Simulation summary

Within HSE, AlB2Ga2P5 (R3m) (at the lattice parameters of Ga2AlB2As5) is found to have a calculated bandgap of 1.44 eV. BBa3O3P (P63/mmc) was studied in PBEsol+D3(BJ), where its calculated bandgap equals 1.37 eV. Na2ZnSnCl6 (R3) was studied in HSE, where its calculated bandgap equals 3.80 eV. ordered Ti0.5Zr0.5Zn (Fm-3m) was studied in r²SCAN, where its calculated bandgap equals 0.00 eV. Ga2O4Sr (C2) (at the lattice parameters of SrAl2O4) was studied in r2SCAN+D3(BJ), where its calculated bandgap equals 3.82 eV. Experimentally, unstrained Ga2O4Sr (phase not stated) has an optical gap of 4.7 eV (optical absorption). Within HSE, Al4Ru2Sc3Ti3 (I4/mmm) is found to have a calculated bandgap of 0.00 eV. Cu2MgSe3SiTe (Cm) was studied in HSE, where its calculated bandgap equals 1.81 eV. BaMg2O8P2 (P-3) was studied in r²SCAN, where its calculated bandgap equals 5.49 eV. Within HSE, Ba2LaNbO6 (R-3) (ε_biax = -1.6% in the (0001) plane) is found to have a calculated bandgap of 4.72 eV. Within HSE, ordered GeS0.2Se0.2Te0.6 (Cm) is found to have a calculated bandgap of 0.83 eV. Within GGA-PBEsol, I4Sc2Se (I4/mmm) (at the lattice parameters of Tl2SeI4) is found to have a calculated bandgap of 0.00 eV. AlInMgO4 (R3m) (+3% uniaxial deformation along [0001], cell otherwise fixed) was studied in HSE, where its calculated bandgap equals 4.07 eV. N2OTaY (Fmm2) (at the lattice parameters of LaTaN2O) was studied in B3PW91, where its calculated bandgap equals 2.61 eV. Experimentally, unstrained N2OTaY (alloy, Pnma) has a band gap of 2.1 eV (diffuse reflectance). Within HSE, Pt3Ni2Au (P4/mmm) is found to have a calculated bandgap of 0.00 eV. Within DFT-LDA, AuIn2Pd (Immm) is found to have a calculated bandgap of 0.00 eV. Within HSE, Ba2YTaO6 (C2/m) is found to have a calculated bandgap of 5.11 eV. As measured, Ba2YTaO6 (Fm-3m) has a band gap of 4.6 eV (powder, diffuse reflectance). AgAl3Sc4 (Pmmm) was studied in r²SCAN, where its calculated bandgap equals 0.00 eV. AlBiO2 (C2/m) was studied in HSE, where its calculated bandgap equals 0.00 eV. CaPt3SrZn (R3m) (at 5 GPa) was studied in HSE, where its calculated bandgap equals 0.00 eV. Within HSE, ordered Cu2HgSi0.5Ge0.5S4 (Pm) (+1% axial strain in the [100] direction) is found to have a calculated bandgap of 1.45 eV. Within AM05, ordered PtGe0.5Si0.5 (Pmn21) is found to have a calculated bandgap of 0.00 eV. AlCdGaSe3Te (P1) was studied in r²SCAN, where its calculated bandgap equals 2.13 eV. Within DD-PBE0, ordered Si1.5Ge1.5N4 (Cc) is found to have a calculated bandgap of 5.64 eV. Mg3N2 (R-3c) (+0.5% uniaxial strain along [0001]) was studied in HSE, where its calculated bandgap equals 2.31 eV. In experiments on unstrained Mg3N2 (anti-bixbyite, Ia-3), the band gap is 2.8 eV.